compound & symmetry & case & functional & result & expt. \\
\hline
InGeP & P3m1 & +1.5% biaxial strain in the (0001) plane & DFT (r2SCAN) & energy relative to the unstrained cell 4.695 meV/atom; mean in-plane stress, positive in tension 2.075 GPa & - \\
β-Li$_{3}$N & P6$_{3}$/mmc, #194 & - & DFT-PBEsol & volume 8.4 Å³ per atom & Li3N (P6/mmm): volume = 11.36 Å³/atom (diffraction) \\